At the HISS+SOC level, Ta2O5 (C2/m) (remark: doubtful: a label or description may not fit the structure that was computed) shows a calculated minimum direct energy gap of 5.662 eV. Experimentally, Ta2O5 (Amm2) has a band gap of 4.0 eV (powder, diffuse reflectance). According to r²SCAN, Cd2Sc3InO8 (R-3m) (-2.4% biaxial strain in the (0001) plane) has a calculated minimum direct energy gap of 3.092 eV. At the LDA level, Zn3TeS2 (I212121) shows a calculated minimum direct energy gap of 0.807 eV. At the HSE level, LuAlTa2O8 (Imm2) (in the ScAlTa2O8 lattice) shows a calculated minimum direct energy gap of 4.479 eV. At the DD-RSH-CAM level, Rb2LiSb (F-43m) shows a calculated minimum direct energy gap of 1.488 eV. At the HSE level, Cs2SF4Cl2 (I4/m) (in the Cs2SeF4Cl2 lattice) shows a calculated minimum direct energy gap of 3.084 eV. At the WC level, RbNaLiP (R3m) (in the RbNaLiAs lattice) (remark: doubtful: the gap is so narrow that the bands may be crossed or inverted) shows a calculated minimum direct energy gap of 0.108 eV. According to LDA, Li6PO5F (F-43m) has a calculated minimum direct energy gap of 5.264 eV. At the HSE level, GaAl3P3As (Pm) shows a calculated minimum direct energy gap of 2.248 eV. At the HSE03 level, TaRuAs (F-43m) shows a calculated minimum direct energy gap of 1.549 eV. At the AM05 level, SrIn2O4 (P21/m) shows a calculated minimum direct energy gap of 2.097 eV. When SrIn2O4 (orthorhombic, Pnma) is measured, the band gap is 3.8 eV (powder, UV-vis diffuse reflectance). At the evGW@r2SCAN level, AuGaS2 (I-42d) shows a calculated minimum direct energy gap of 0.939 eV. According to M08-HX, GaAl5As6 (C222) has a calculated minimum direct energy gap of 3.962 eV. According to r²SCAN, K3InBr4 (I4/mmm) (+3.6% biaxial strain in the (001) plane) has a calculated minimum direct energy gap of 2.950 eV. At the WC level, BaCaAuSb (F-43m) shows a calculated minimum direct energy gap of 0.812 eV. According to B1WC, SrThBr6 (R-3) (+2% biaxial strain in the (0001) plane, other dimensions held) has a calculated minimum direct energy gap of 5.553 eV. At the GGA-PBEsol level, K2ZrO3 (Cmmm) shows a calculated minimum direct energy gap of 2.701 eV. At the GGA-PBEsol level, AgAlSiS4 (I-4) shows a calculated minimum direct energy gap of 2.986 eV. According to PBEsol+D3(BJ), AgNO3 (R-3c) has a calculated minimum direct energy gap of 1.565 eV. According to HSE, LiCl2 (P-1) has a calculated minimum direct energy gap of 4.199 eV. According to HISS+SOC, Te2P2S (R-3m) (in the Te2As2S lattice) has a calculated minimum direct energy gap of 1.162 eV. According to DD-r2SCANH, Li2O (Fm-3m) (-4.5% biaxial strain in (110), no Poisson relaxation) has a calculated minimum direct energy gap of 9.897 eV. At the r²SCAN level, SrCaWMoO8 (I-4) shows a calculated minimum direct energy gap of 4.165 eV. According to HISS, Cu2ZnSnSe4 (I-42m) has a calculated minimum direct energy gap of 1.220 eV. Experimentally, Cu2ZnSnSe4 (tetragonal, I-4) has a band gap of 1.0 eV.